DFT results

1. trigonal HfZr4Sb4 (P-31m, no. 162): r²SCAN volume per atom 22.1 Å³ per atom
2. cubic Co3Ga (Fm-3m, no. 225): r²SCAN volume per atom 11.4 Å³ per atom
3. orthorhombic Li2CdSiSe2S2 (Pmn21, no. 31): r²SCAN volume per atom 22.4 Å³ per atom
4. orthorhombic WReB (Ima2, no. 46): r²SCAN volume per atom 11.9 Å³ per atom
5. orthorhombic BaMgHgAs2 (Pnma, no. 62): r2SCAN+rVV10 volume per atom 26.4 Å³ per atom
6. rhombohedral ScAl3C3 (R3m, no. 160): r2SCAN+rVV10 volume per atom 11.6 Å³ per atom [measured: ScAl3C3 (P63/mmc): volume 11.68 Å³/atom (diffraction)]
7. orthorhombic Pb3(PF6)F5 (Amm2, no. 38): r2SCAN+rVV10 volume per atom 14.2 Å³ per atom
8. orthorhombic LaPt2Si (Cmcm, no. 63): GGA-PBE volume per atom 20.2 Å³ per atom